Calculated properties

With GGA-PBEsol, we obtain for the (110) surface of TiPdSi in F-43m (10.3 Å film) a mean nearest-neighbour distance of 2.460 Å, a film thickness t from the outermost nuclear positions of 8.200 Å and a closest atom–atom distance of 2.411 Å.
With r2SCAN meta-GGA, we obtain for a Bi(Pt) center (site 2 of 2) in PtSnS2Se2 in P3m1 (dopant: Bi, 25%) (remark: doubtful) a net spin magnetic moment per cell of 0.262 μ_B and a maximum local spin moment of 0.075 μ_B.
Calculations on a F(O) center (next to 2 Zr) in Zr3HfLa4O14 in R-3m (1 out of 28) with GGA-PBEsol yield a net spin magnetic moment per cell of 1 μ_B and a maximum local spin moment of 0.216 μ_B.
With PBE+D3(BJ), we obtain for GaInSSe in R3m (remark: without LO-TO splitting) a top zone-centre optical mode of 307 cm⁻¹.
Calculations on a neutral S(Ga) center in beta-GaS in P63/mmc (S-rich case, periodic cell with 32 atoms) with DFT-LDA (remark: doubtful: it includes the strain energy of another functional's geometry) yield a formation energy of 0.7 eV.
With GGA-PBEsol, we obtain for a (100)-oriented film of BeLiAs (~9 Å thick, indexed on the ordered crystal's axes, outermost Li replaced by In) a work function of 4.2 eV.
Calculations on a Hg(In) center in Ga2InScO6 in R3 (1 out of 4) with GGA-PBEsol yield a substitution energy E_sub of 4.7 eV.
With GGA-PBE, we obtain for the corundum-type Ga2O3(0001) surface (6.8 Å thick layer) an electron affinity of 4.2 eV. In the lab, Ga2O3 (C2/m) shows an electron affinity of 4 eV (approximate).
With PET-MAD-S 1.6 (machine-learned potential), we obtain for NaTlGa2Te4 in I422 a bulk modulus B of 24 GPa.
With r2SCAN meta-GGA, we obtain for a Mg(In) center (site 2 of 3) in AlInPAs in Pm (1 out of 6) a calculated max. energy gap near E_F of 1.470 eV and a calculated energy separation between the highest filled and lowest empty states of 0.000 eV.
With PW91, we obtain for the In2TeSe(1 1 0) surface in P4/mmm (15.3 Å thick layer) (remark: doubtful: it includes the strain energy of another functional's geometry) a surface energy γ of 0.2 J m⁻².
Calculations on a B(C) center in Nb2CAs MAX phase (1 out of 8) with GGA-PBEsol yield a mean density of states in a window of roughly ±0.4 eV centred on E_F of 0.338 states/eV per atom.
Calculations on In2BAlN4 in I-4 with GGA-PBEsol yield a volume per atom of 11 A^3/atom.
Calculations on a Sn(As) center in Zn4Li4AsP3 in P-43m (1 out of 4) with GGA-PBE yield a cell length a of 5.830 Å, a doped-site bond distance d_avg, averaged over the 8 nearest neighbours of 2.630 Å and a ΔV/V (per-atom volumes) of 1.452 %.
Calculations on InGaSTe in Pmn21 with PET-OMAD-S (machine-learned potential) yield a min. optical phonon freq. at Γ (imag. as negative) of 36.59 cm⁻¹.
With GGA-PBEsol, we obtain for the Al6NiCo2Ru3(10-10) surface in P-3m1 (7.1 Å thick layer) a mean density of states in a window of roughly ±0.2 eV centred on E_F of 0.820 states/eV per atom, a spin polarization near the Fermi level of -27.79 % and a maximum local spin moment of 1.066 μ_B.
Calculations on a neutral Vac(Zn) center (site 4 of 5) in Zn5Mg3S4Se4 in Pm (32-atom host supercell, chemical potentials taken from the elemental phases) with GGA-PBEsol yield a formation energy of 3.9 eV.
With HSE03, we obtain for the Ge3Si(1 0 0) surface in P-4m2 (slab thickness 9.9 Å, H-passivated) an ionization potential (IP) of 4.7 eV.
Calculations on a neutral Vac(Ti) center in MoTiS3Se in P3m1 (24-atom host supercell, chemical potentials taken from the elemental phases) with r²SCAN+D3(BJ) yield a formation energy of 5.7 eV.
Calculations on the TiLiO2(1 0 0) surface in I41/amd (10.2 Å thick layer) with MACE-MPA-0 (machine-learned potential) yield a surface energy γ of 0.6 J m⁻².
With DFT-LDA, we obtain for a sheet of MoSeTe in R3m (2 layers) (remark: doubtful) an ionization potential (IP) of 5.6 eV.
Calculations on S substituting for N (site 2 of 4) in Nb4WCN4 in P3m1 (1 in 16) with r2SCAN meta-GGA yield a mean density of states in a window of roughly ±0.4 eV centred on E_F of 0.236 states/eV per atom.
With PBE+D3(BJ), we obtain for a sheet of Hf2SnS6 in C2/m (2 layers) an electron effective mass of 0.45 m0.
Calculations on a Bi(Sb) center (next to 2 Se and 4 Te) in Sb4SeTe5 in P-1 (1 out of 12) with r2SCAN meta-GGA yield a calculated max. energy gap near E_F of 0.384 eV and a calculated energy separation between the highest filled and lowest empty states of 0.384 eV.
Calculations on NbTiSrBaO6 in F-43m with GGA-PBE yield a mean density of states in a window of roughly ±0.4 eV centred on E_F of 0.208 states/eV per atom.
Calculations on a Bi(Sn) center in Sn2Au7Cs4 in R-3m (1 out of 4) with r2SCAN meta-GGA yield a cell length a of 6.951 Å, a lattice constant c of 30.08 Å, a doped-site bond distance d_avg, averaged over the 4 nearest neighbours of 2.868 Å and a ΔV/V (per-atom volumes) of 1.922 %.
Calculations on Pb2SSe in R-3m with r2SCAN meta-GGA yield a calculated direct band gap of 0.688 eV. In experiments on PbS0.5Se0.5 (alloy, Fm-3m), the band gap is 0.33 eV (300 K).
With HSE06@PBE, we obtain for a (10-11)-oriented film of NbLiO3 (ca. 9 Å thick, outermost oxygen exchanged for selenium) a calculated direct band gap of 3.457 eV.
With GGA-PBE, we obtain for the Ag2Sc(1 1 0) surface in I4/mmm (7.6 Å thick layer) a surface energy γ of 1.1 J m⁻².
With GGA-PBE, we obtain for an Al(Si) center in TaSi2 in P3212 (1 out of 18) a mean density of states in a window of roughly ±0.4 eV centred on E_F of 0.291 states/eV per atom.
Calculations on the dhcp Pd(10-10) surface in P63/mmc (9.5 Å thick layer) with RPBE (remark: doubtful: it includes the strain energy of another functional's geometry) yield a surface energy γ of 1.2 J m⁻². Experiment gives Pd (fcc, Fm-3m) a mean surface energy of 2.1 J/m².
Calculations on a neutral Hf vacancy in HfZrO4 in P-4m2 (24-atom cell, from the pure elements) with GGA-PBEsol (remark: doubtful: it includes the strain energy of another functional's geometry) yield a formation energy of 16.7 eV.